{"compound": "HfTiFe3Ga(02-21)", "space_group": "R3m", "method": "r²SCAN", "E_surf [J/m²]": 2.41}
{"compound": "SrYMgZr2N5(01-13)", "space_group": "P3m1", "method": "r²SCAN", "remark": "may be polar", "E_surf [J/m²]": 1.07}
{"compound": "Y2Cu2S3", "space_group": "R-3m", "method": "r²SCAN", "V_avg (vs. Li, lower cutoff 0.05 V) [V]": 0.42, "specific capacity for lithium down to 0.05 V [mAh/g]": 401, "volume expansion on discharge to 0.05 V vs. Li metal [%]": 77}
{"compound": "Th4AuAs3", "space_group": "R-3m", "method": "r²SCAN+rVV10", "elastic shear modulus [GPa]": 41, "Young's modulus (Y) [GPa]": 108}
{"compound": "LaScC2", "space_group": "P4_2/mmc", "method": "r²SCAN+rVV10", "formation energy per atom [eV atom⁻¹]": -0.24}
{"compound": "NaPb3PmO5", "space_group": "P21/m", "method": "r²SCAN", "remark": "4f levels left out", "theoretical min. direct gap [eV]": 2.55}
{"compound": "Al2Sn3N4", "space_group": "P3m1", "method": "r²SCAN+rVV10", "net magnetic moment μ [μB/atom]": 0.00}
{"compound": "columbite magnesium metaniobate", "method": "HSE06", "theoretical min. direct gap [eV]": 5.20, "lab value": "optical gap = 4.2 eV (single crystal, 15 K, optical absorption edge)"}
{"compound": "Ag2InAs", "space_group": "Amm2", "method": "r²SCAN+rVV10", "volumetric mass density [g/cm³]": 7.72, "E_hull (compound itself excluded from the hull) [meV per atom]": 123, "E_coh [eV atom⁻¹]": 3.07, "N(EF) [per eV per atom]": 0.21}
{"compound": "PbYbSnTe3", "space_group": "P3m1", "method": "r²SCAN+rVV10", "cell volume per atom [A^3/atom]": 32.5}
{"compound": "Sc2TiO5", "space_group": "Pmmn", "method": "r²SCAN+rVV10", "cell volume per atom [A^3/atom]": 12.3}
{"compound": "Zn5CoMo6O24", "space_group": "P-4m2", "method": "r²SCAN+U", "volumetric mass density [g/cm³]": 2.06, "E_hull (compound itself excluded from the hull) [meV per atom]": 54}